Q: What does PBEsol give for Ga3InN4 (space group Amm2, orthorhombic) (+2% biaxial strain in the (001) plane)?
A: The volume per atom is 12.5 Å3/atom.

Q: What does MS0 give for cubic silicon nitride (+0.8% uniaxial strain along [001])?
A: The volume per atom is 8.3 Å3/atom.
Measurements on unstrained Si3N4 (P63/m) find a volume of 10.40 Å³/atom (295 K, diffraction).

Task: estimate the rVV10 result for Sb2S2Se (space group R-3m, rhombohedral) (at 1.5 GPa).
Answer: volume per atom 25.3 Å3/atom

Q: What does r2SCAN give for Ba2MgInAl6 (space group C222)?
A: The volume per atom is 25.0 Å3/atom.

Q: What does r²SCAN+SOC give for Cu3Se2 (space group R32)?
A: The volume per atom is 16.8 Å3/atom.
Measurements on Cu3Se2 (P-421m) find a volume of 17.56 Å³/atom (diffraction).

Task: estimate the PET-MAD-S 1.6 (machine-learned potential) result for CuGeTe (space group Pmn2_1, orthorhombic).
Answer: volume per atom 21.2 Å3/atom

Task: estimate the HSE03 result for RuY (space group P6_3/mmc, hexagonal).
Answer: volume per atom 22.8 Å3/atom

Q: What does r2SCAN give for Zr4CN2 (space group I-4m2, tetragonal)?
A: The volume per atom is 14.2 Å3/atom.

Q: What does PET-OMat-S (machine-learned potential) give for AlSc2Ga2N5 (space group R3m, rhombohedral)?
A: The volume per atom is 10.2 Å3/atom.

Task: estimate the PET-OMat-S (machine-learned potential) result for Pd2RbCs3Te4 (space group C2, monoclinic).
Answer: volume per atom 38.9 Å3/atom

Q: What does PET-OMAD-S (machine-learned potential) give for TaWMoRu (space group F-43m)?
A: The volume per atom is 15.4 Å3/atom.

Task: estimate the PBEsol result for Al3N2Sb (space group P3m1).
Answer: volume per atom 15.1 Å3/atom

Q: What does PET-MAD-S 1.6 (machine-learned potential) give for CsKH2I4 (space group I422)?
A: The volume per atom is 38.9 Å3/atom.

Q: What does PET-OMAD-S (machine-learned potential) give for ZnNbHf2 (space group P4/mmm, tetragonal)?
A: The volume per atom is 18.5 Å3/atom.

Task: estimate the r2SCAN result for GaBPSb (space group I212121).
Answer: volume per atom 18.9 Å3/atom

Task: estimate the PBEsol result for Co5AlTa2 (space group C222, orthorhombic).
Answer: volume per atom 12.2 Å3/atom